C in R-3m, +3.6% uniaxial strain along [0001] | rVV10 (remark: doubtful: the k-mesh, or the interpolation on it, may be too coarse; without LO-TO splitting) | highest phonon wavenumber at q = 0 (without LO–TO splitting): 1550 cm^-1; vs experiment: unstrained C (diamond, Fd-3m): highest zone-centre phonon 1332 cm⁻¹ (single crystal, Raman)
matlockite-type bismuth oxide iodide | r2SCAN+D3(BJ) (remark: without LO-TO splitting) | highest phonon wavenumber at q = 0 (without LO–TO splitting): 449 cm^-1
AgCr4NiS8 in F-43m, on the lattice of AgCr4NiSe8 | DFT-PBEsol (remark: doubtful; without LO-TO splitting) | highest phonon wavenumber at q = 0 (without LO–TO splitting): 328 cm^-1
ZrSn2S3Se3 in R3, No. 146 | rVV10 (remark: without LO-TO splitting) | highest phonon wavenumber at q = 0 (without LO–TO splitting): 305 cm^-1
wurtzite InP in P63mc, +0.75% uniaxial strain along [1-100] | PET-MAD-S 1.6 (machine-learned potential) (remark: without LO-TO splitting) | highest phonon wavenumber at q = 0 (without LO–TO splitting): 320 cm^-1; vs experiment: unstrained InP (zinc blende (B3), F-43m): highest zone-centre phonon 306.9 cm⁻¹ (confocal micro-Raman)
ordered Cd0.2Zn0.8S0.8Te0.2 in R3m, No. 160 | DFT-r2SCAN (remark: without LO-TO splitting) | highest phonon wavenumber at q = 0 (without LO–TO splitting): 336 cm^-1
beta-GaS in P63/mmc, +2.4% shear strain between [1-100] and [0001] | rVV10 (remark: without LO-TO splitting) | highest phonon wavenumber at q = 0 (without LO–TO splitting): 343 cm^-1; vs experiment: unstrained GaS (layered hexagonal, P63/mmc): highest zone-centre phonon 359 cm⁻¹ (Raman spectroscopy)
CGe5Si2 in Pmm2, No. 25 | PET-OMat-S (machine-learned potential) (remark: without LO-TO splitting) | highest phonon wavenumber at q = 0 (without LO–TO splitting): 563 cm^-1
In5AlAs3Bi3 in P3m1, No. 156, ε_[11-20] = -1%, uniaxial | DFT-PBEsol (remark: without LO-TO splitting) | highest phonon wavenumber at q = 0 (without LO–TO splitting): 334 cm^-1
Pd5SnSe2 in I4/mmm, No. 139, biaxial ε_∥ = +3%, (001) plane | r2SCAN+D3(BJ) (remark: without LO-TO splitting) | highest phonon wavenumber at q = 0 (without LO–TO splitting): 215 cm^-1
Ga4Al3P3Sb4 in R3m, No. 160 | DFT-PBEsol (remark: without LO-TO splitting) | highest phonon wavenumber at q = 0 (without LO–TO splitting): 423 cm^-1
GaSbOS2 in P4/nmm, No. 129 | r2SCAN+D3(BJ) (remark: without LO-TO splitting) | highest phonon wavenumber at q = 0 (without LO–TO splitting): 574 cm^-1
Cu3TaS3Te in R3m, No. 160, +3.38% shear, axes [0001] and [1-100] | DFT-PBEsol (remark: without LO-TO splitting) | highest phonon wavenumber at q = 0 (without LO–TO splitting): 412 cm^-1
KRb2F3 in I4/mmm, No. 139 | SevenNet-l3i5 (machine-learned potential) (remark: without LO-TO splitting) | highest phonon wavenumber at q = 0 (without LO–TO splitting): 241 cm^-1
Pt3Ge in Pm-3m, No. 221, at the lattice parameters of Ni3Ge | DFT-PBEsol (remark: without LO-TO splitting) | highest phonon wavenumber at q = 0 (without LO–TO splitting): 360 cm^-1
Al2CO in R-3m | vdW-DF (remark: without LO-TO splitting) | highest phonon wavenumber at q = 0 (without LO–TO splitting): 735 cm^-1
LaPtGa2Al in Imm2, No. 44 | DFT-PBEsol (remark: without LO-TO splitting) | highest phonon wavenumber at q = 0 (without LO–TO splitting): 327 cm^-1
Rh2AlSi2 in P-3m1, on the lattice of Ni2AlSi2 | MACE-MPA-0 (machine-learned potential) (remark: without LO-TO splitting) | highest phonon wavenumber at q = 0 (without LO–TO splitting): 530 cm^-1
Ca3NF3 in Pm-3m, No. 221 | DFT (LDA) (remark: without LO-TO splitting) | highest phonon wavenumber at q = 0 (without LO–TO splitting): 381 cm^-1
AlPTe3Se in P1, No. 1 | DFT-PBEsol (remark: without LO-TO splitting) | highest phonon wavenumber at q = 0 (without LO–TO splitting): 375 cm^-1
BaZn2Ni in R3m, No. 160 | PET-OMat-S (machine-learned potential) (remark: without LO-TO splitting) | highest phonon wavenumber at q = 0 (without LO–TO splitting): 203 cm^-1
BeO2 in Pa-3, +2% biaxial strain in the (001) plane | r2SCAN+D3(BJ)-ATM (remark: without LO-TO splitting) | highest phonon wavenumber at q = 0 (without LO–TO splitting): 957 cm^-1
Li2TlCl3 in Immm | optB86b-vdW (remark: without LO-TO splitting) | highest phonon wavenumber at q = 0 (without LO–TO splitting): 356 cm^-1
ordered Mg0.5Zn0.5PbBr4 in C2/m, No. 12, -4.5% strain along the [010] axis, no transverse cell relaxation | rVV10 (remark: without LO-TO splitting) | highest phonon wavenumber at q = 0 (without LO–TO splitting): 234 cm^-1
ordered Sc0.4In0.2Al0.4N in C2/m, No. 12 | PET-OMat-S (machine-learned potential) (remark: without LO-TO splitting) | highest phonon wavenumber at q = 0 (without LO–TO splitting): 700 cm^-1
PtAu in Pm-3m | DFT-PBEsol (remark: without LO-TO splitting) | highest phonon wavenumber at q = 0 (without LO–TO splitting): 160 cm^-1
ordered Hf0.5Zr0.5STe in Cm, No. 8, biaxial ε_∥ = +2%, (100) plane | r2SCAN+D3(BJ) (remark: without LO-TO splitting) | highest phonon wavenumber at q = 0 (without LO–TO splitting): 298 cm^-1
BaTiP2S8 in P-3, No. 147, biaxial ε_∥ = +4.5%, (0001) plane | DFT-PBEsol (remark: without LO-TO splitting) | highest phonon wavenumber at q = 0 (without LO–TO splitting): 595 cm^-1
TiZrSnS6 in Cm, No. 8, biaxial ε_∥ = -0.8%, (001) plane | MACE-MPA-0+D3(BJ) (machine-learned potential) (remark: without LO-TO splitting) | highest phonon wavenumber at q = 0 (without LO–TO splitting): 340 cm^-1
LuIn3GaN5 in R3m, No. 160 | DFT-PBEsol (remark: without LO-TO splitting) | highest phonon wavenumber at q = 0 (without LO–TO splitting): 654 cm^-1
MgCd2STe2 in Cm, No. 8 | DFT-r2SCAN (remark: without LO-TO splitting) | highest phonon wavenumber at q = 0 (without LO–TO splitting): 339 cm^-1
magnesium acetylide (MgC2) in P4_2/mnm, No. 136, biaxial ε_∥ = +0.5%, (001) plane | DFT-PBEsol (remark: without LO-TO splitting) | highest phonon wavenumber at q = 0 (without LO–TO splitting): 1924 cm^-1